DFT results

chalcopyrite ZnSiAs2 (space group I-42d), Ti substituting for Si, 12.5% Ti
functional: PBEsol
theoretical largest energy gap near the Fermi level: 0.749 eV
theoretical HOMO-LUMO gap: 0.749 eV
measured: undoped ZnSiAs2 (chalcopyrite, I-42d): band gap = 1.74 eV (298 K, pseudodirect)

Ga₂CoS₄ (space group I-4), indium substituting for cobalt, x_In = 20%
functional: mBEEF
theoretical largest energy gap near the Fermi level: 1.149 eV
theoretical HOMO-LUMO gap: 0.000 eV

dolerophanite (Cu₂SO₅)
functional: r2SCAN+D3(BJ)-ATM
theoretical largest energy gap near the Fermi level: 2.025 eV
theoretical HOMO-LUMO gap: 0.517 eV

Mg2Si (space group Fm-3m), Zr substituting for Mg, 1 in 32
functional: N12-SX
remark: doubtful: the moment doesn't fit the electron count, so bands are partly filled on this k-mesh
theoretical largest energy gap near the Fermi level: 0.362 eV
theoretical HOMO-LUMO gap: 0.000 eV
net spin magnetization integrated over the cell: 0.750 μ_B
max. atomic spin moment ms: 0.143 μ_B
measured: undoped Mg2Si (Fm-3m): band gap = 0.8 eV (approximate value)

K2ZnPo2 (space group Ibam), neutral Zn vacancy, 30-atom cell
functional: PBEsol
remark: doubtful
theoretical largest energy gap near the Fermi level: 0.437 eV

SnMn₂F₆ (space group P-31m), neutral manganese monovacancy, 27-site supercell
functional: DD-PBE0
theoretical largest energy gap near the Fermi level: 4.691 eV
theoretical HOMO-LUMO gap: 4.691 eV
net spin magnetization integrated over the cell: 25 μ_B
max. atomic spin moment ms: 4.660 μ_B

Hg2ZnS2Se (space group Cm), Te substituting for S (site 4 of 4), 1 in 12
functional: HSE06
theoretical largest energy gap near the Fermi level: 0.774 eV
theoretical HOMO-LUMO gap: 0.774 eV

AlSc₂Y₃PN₅ (space group P1), intermediate defect pair
functional: MS0
theoretical largest energy gap near the Fermi level: 0.587 eV
theoretical HOMO-LUMO gap: 0.587 eV

TaLi₆KO₆ (space group R-3m)
functional: HSE06
theoretical largest energy gap near the Fermi level: 6.187 eV
theoretical HOMO-LUMO gap: 6.187 eV

Cd2Zn3S5 (space group Cm), Hg substituting for Cd (site 2 of 2), 1 in 6
functional: vdW-DF3-opt1
theoretical largest energy gap near the Fermi level: 1.200 eV
theoretical HOMO-LUMO gap: 1.200 eV

Na₂H₂Ni₃P₂O₁₀ (space group P-1)
functional: r2SCAN+rVV10
theoretical largest energy gap near the Fermi level: 2.579 eV
theoretical HOMO-LUMO gap: 2.579 eV

Th3P4-type Zr₃N₄, lead substituting for zirconium, substituted fraction x = 1/12
functional: LDA
theoretical largest energy gap near the Fermi level: 0.459 eV
theoretical HOMO-LUMO gap: 0.459 eV
measured: undoped Zr3N4 (cubic Th3P4 type, I-43d): band gap = 1.6 eV (direct; spectroscopy combined with theory, soft X-ray spectroscopy)

Ga3AlAs2Sb2 (space group C2), Pb substituting for Ga (site 2 of 2), 1 in 12
functional: HSE06
theoretical largest energy gap near the Fermi level: 0.415 eV
theoretical HOMO-LUMO gap: 0.000 eV

Nb₄PbLi₁₁O₁₆ (space group P2)
functional: HSE06
remark: doubtful
theoretical largest energy gap near the Fermi level: 1.877 eV

Sr3ZnPtO6 (space group R-3c), Cd substituting for Zn, 1 in 4
functional: PBEsol
theoretical largest energy gap near the Fermi level: 2.454 eV
theoretical HOMO-LUMO gap: 2.454 eV

tetragonal CdCu₂GeSe₄
functional: HSE06
remark: doubtful
theoretical largest energy gap near the Fermi level: 0.849 eV
measured: band gap = 1.2 eV (tetragonal stannite, single crystal, 300 K, optical absorption)

Ga₅In₂P₇ (space group Cm), cadmium substituting for indium (site 2 of 2), substituted fraction x = 1/4
functional: HSE06
theoretical largest energy gap near the Fermi level: 1.947 eV
theoretical HOMO-LUMO gap: 0.000 eV

Pb2CoTeO6 (space group C2/m), Cr substituting for Co, 1 in 4
functional: HSE06
remark: doubtful: the moment doesn't fit the electron count, so bands are partly filled on this k-mesh
theoretical largest energy gap near the Fermi level: 2.532 eV
theoretical HOMO-LUMO gap: 0.000 eV
net spin magnetization integrated over the cell: 12.75 μ_B
max. atomic spin moment ms: 2.944 μ_B

RbCl₂F (space group Cm)
functional: r2SCAN0
theoretical largest energy gap near the Fermi level: 5.556 eV
theoretical HOMO-LUMO gap: 5.556 eV

Al₂ZnSe₄ (space group I-42m)
functional: DD-PBE0
theoretical largest energy gap near the Fermi level: 3.116 eV
theoretical HOMO-LUMO gap: 3.116 eV
measured: Al2ZnSe4 (I-4): band gap = 3.52 eV (13 K, optical energy gap)

Ni2SeS3, sheet
functional: HSE06
theoretical largest energy gap near the Fermi level: 0.863 eV
theoretical HOMO-LUMO gap: 0.863 eV

RhScTe (space group F-43m), iridium substituting for rhodium, substituted fraction x = 1/8
functional: HSE06
theoretical largest energy gap near the Fermi level: 0.939 eV
theoretical HOMO-LUMO gap: 0.939 eV

TiZr₂SiO₈ (space group Cmm2), hafnium substituting for titanium, substituted fraction x = 1/4
functional: RS-DDH
theoretical largest energy gap near the Fermi level: 4.264 eV
theoretical HOMO-LUMO gap: 4.264 eV

NbCrCa₂O₆ (space group P2₁/c), neutral niobium monovacancy, 40-site supercell
functional: PBEsol
remark: not the ground state; doubtful
theoretical largest energy gap near the Fermi level: 0.492 eV

ordered Mg₀.₂₅Cd₀.₇₅S₀.₅Se₀.₅ (space group Amm2), antimony substituting for selenium, substituted fraction x = 1/8
functional: DD-r2SCANH
remark: doubtful
theoretical largest energy gap near the Fermi level: 1.243 eV
net spin magnetization integrated over the cell: 0.000 μ_B
max. atomic spin moment ms: 0.000 μ_B

Ge5Si7 (space group Pm)
functional: HSE06
theoretical largest energy gap near the Fermi level: 0.941 eV
theoretical HOMO-LUMO gap: 0.941 eV

AlScO₃ perovskite (space group Pnma), lanthanum substituting for scandium, substituted fraction x = 1/8
functional: DSH
theoretical largest energy gap near the Fermi level: 8.075 eV
theoretical HOMO-LUMO gap: 8.075 eV

γ-GaSe (space group R3m), V substituting for Ga (site 2 of 2), 12.5% V
functional: B3LYP
theoretical largest energy gap near the Fermi level: 1.954 eV
theoretical HOMO-LUMO gap: 1.954 eV
net spin magnetization integrated over the cell: 2 μ_B
max. atomic spin moment ms: 1.923 μ_B
measured: undoped GaSe (R3m): band gap = 2.0 eV

IrKS₂ (space group R-3m), neutral sulfur self-interstitial, 28-site supercell
functional: LDA
theoretical largest energy gap near the Fermi level: 1.193 eV
theoretical HOMO-LUMO gap: 1.193 eV

EuHCl (space group P4/nmm), lanthanum substituting for europium, substituted fraction x = 1/8
functional: M06-SX
theoretical largest energy gap near the Fermi level: 1.643 eV
theoretical HOMO-LUMO gap: 0.000 eV

demicheleite-(I) (BiSI), neutral bismuth monovacancy, 24-site supercell
functional: HSE06@PBE
theoretical largest energy gap near the Fermi level: 0.958 eV
theoretical HOMO-LUMO gap: 0.499 eV
net spin magnetization integrated over the cell: 1 μ_B
max. atomic spin moment ms: 0.120 μ_B
measured: undoped BiSI (Pnma): band gap = 1.63 eV (band-edge photoluminescence peak at room temperature)

stannite ZnCu₂GeSe₄ (space group I-42m)
functional: LDA
theoretical largest energy gap near the Fermi level: 0.312 eV
theoretical HOMO-LUMO gap: 0.000 eV
measured: ZnCu2GeSe4 (tetragonal): band gap = 1.63 eV